Calculated properties

Sc₅Si₂Te₂, (001)-oriented film, roughly 11 angstroms thick, using the ordered phase's crystallographic axes, outermost scandium atoms replaced by lanthanum by HSE → density of electronic states g(E) within roughly 0.2 eV on either side of the Fermi level 0.608 states/eV per atom
pyrite-type MgO₂, Ti_Mg, 1-in-16 replacement by GGA-PBEsol → total magnetic moment per cell 2 μ_B, maximum local spin moment 0.621 μ_B
Pb4Sn3S7 (space group Cm), Sb substituting for S (site 2 of 7), 1 in 21 by GGA-PBEsol → computed HOMO-LUMO gap 0.000 eV
ZnN₂O₆ (space group Pa3̄) by r²SCAN → a-axis lattice constant 7.490 Å
TaBiBa₂O₆ (space group R3̄), Zn_Ta, 1-in-4 replacement by HSE → computed largest spacing between adjacent energy levels near the Fermi level 2.381 eV, computed HOMO-LUMO gap 0.000 eV [expt.: TaBiBa2O6 (R-3): band gap = 3.2 eV (film, 40 nm, optical absorption)]
Cr₇Ge (space group R3̄m), near configuration by r2SCAN+SOC (remark: doubtful: the run may have ended in a false, metastable or unconverged electronic or spin state) → density of electronic states g(E) within roughly 0.4 eV on either side of the Fermi level 0.671 states/eV per atom, total magnetic moment per cell 0.042 μ_B, maximum local spin moment 0.005 μ_B
Ni2CuAl (space group I4/mmm), (100) surface, 3.7 Å film by r2SCAN+rVV10 → work function φ 4.76 eV
BiSc₂O₂ (space group I4/mmm), (101) face, 10.5 Å thin film by MS-B86bl (remark: doubtful) → density of electronic states g(E) within roughly 0.2 eV on either side of the Fermi level 0.092 states/eV per atom
La2AgAl7 (space group P4mm) by rev-vdW-DF2 → density of electronic states g(E) within roughly 0.4 eV on either side of the Fermi level 0.401 states/eV per atom
Zr4Al (space group I4/m) by DFT-LDA → density of electronic states g(E) within roughly 0.2 eV on either side of the Fermi level 1.278 states/eV per atom
Rh₂Ca (space group Fd3̄m) by r²SCAN → density of electronic states g(E) within roughly 0.4 eV on either side of the Fermi level 0.985 states/eV per atom
Co₂Ag₂TeO₆ (space group C2/m) by GGA-PBEsol → cell volume per atom 13.5 A^3/atom
ZrTa4C5 (space group I4/mmm), neutral Zr vacancy, 50-atom cell by r2SCAN-L → density of electronic states g(E) within roughly 0.4 eV on either side of the Fermi level 0.285 states/eV per atom
Na2Cu2ZrS4 (space group C2/m) by HSE → cell volume per atom 18.6 A^3/atom
Al₃Mg₂B₁₀ (space group P6/mmm), Ga_Al (site 1 of 2), dopant: Ga, 16.7% by HSE → density of electronic states g(E) within roughly 0.4 eV on either side of the Fermi level 0.086 states/eV per atom
TaMo3Se6Te2 (space group P3m1), Bi substituting for Se (site 1 of 6), 1 in 18 by rVV10 → density of electronic states g(E) within roughly 0.4 eV on either side of the Fermi level 0.430 states/eV per atom, spin polarisation of the electronic states near the Fermi level -0.59 %, total magnetic moment per cell 0.837 μ_B, maximum local spin moment 0.133 μ_B